[revTPSS] cubic NbFeP (niobium iron phosphide) (F4̄3m), on the lattice of NbFeAs: largest local magnetic moment (spin contribution) = 0.000 Bohr magnetons
[r²SCAN+rVV10] rhombohedral La₂InFeO₆ (lanthanum indium iron oxide) (R3̄), on the lattice of La2GaFeO6: largest local magnetic moment (spin contribution) = 3.995 Bohr magnetons
[LDA] orthorhombic NiO (nickel oxide) (Cmcm): largest local magnetic moment (spin contribution) = 1.182 Bohr magnetons [experiment: NiO (Fm-3m): ordered moment 1.94 μB (for Ni, at 2 K, by neutron diffraction, on a powder)]
[LDA] MgCu2WO6 (R3): largest local magnetic moment (spin contribution) = 0.574 Bohr magnetons
[r²SCAN+rVV10] trigonal AcCuSeO₆ (P312), on the lattice of AcCuTeO6: largest local magnetic moment (spin contribution) = 0.979 Bohr magnetons
[HSE] BaSrLaRuO6 (R3) (remark: not the ground state): largest local magnetic moment (spin contribution) = 1.891 Bohr magnetons
[optPBE-vdW] trigonal RbNiAsF₆ (P3): largest local magnetic moment (spin contribution) = 1.665 Bohr magnetons
[GGA-PBEsol] monoclinic CoV₂O₆ (cobalt vanadium oxide) (C2/m): largest local magnetic moment (spin contribution) = 2.362 Bohr magnetons [experiment: ordered moment 4.77 μB (for Co, including a large orbital part, at 4 K, by neutron diffraction, on a powder)]
[LC-ωPBE] tetragonal Rb₂VF₄ (rubidium vanadium fluoride) (I4/mmm), +1% biaxial strain in the (001) plane, other dimensions held: largest local magnetic moment (spin contribution) = 2.446 Bohr magnetons, energy difference ΔE with respect to the unstrained lattice = 1.270 meV atom⁻¹, average in-plane stress (tensile positive) = 1.125 GPa
[GAM] Ru3NbN4 (Pm-3m) (remark: doubtful): largest local magnetic moment (spin contribution) = 0.771 Bohr magnetons
[MGGAC] BaFeRuO6 (P312): largest local magnetic moment (spin contribution) = 2.605 Bohr magnetons
[mBJ] double perovskite Ba₂MnWO₆ (remark: not the ground state): largest local magnetic moment (spin contribution) = 4.497 Bohr magnetons [experiment: ordered moment 4.5 μB (cubic double perovskite, for Mn, 2 K, neutron powder diffraction)]
[HSE] orthorhombic TiGe (titanium germanide) (Imm2), on the lattice of SnGe: largest local magnetic moment (spin contribution) = 1.411 Bohr magnetons
[GGA-PBEsol] zircon DyVO₄: largest local magnetic moment (spin contribution) = 4.873 Bohr magnetons [experiment: ordered moment 9 μB (for Dy, 1.85 K)]
[r²SCAN+D3(BJ)] rhombohedral CrSiTe₃ (R3̄): largest local magnetic moment (spin contribution) = 3.313 Bohr magnetons [experiment: ordered moment 2.86 μB (layered rhombohedral, single crystal, for Cr, 2 K, dc magnetization)]
[r²SCAN+rVV10] trigonal VInSbF₆ (P3), +2% biaxial strain in the (0001) plane: largest local magnetic moment (spin contribution) = 2.357 Bohr magnetons, energy difference ΔE with respect to the unstrained lattice = 3.073 meV atom⁻¹, average in-plane stress (tensile positive) = 1.562 GPa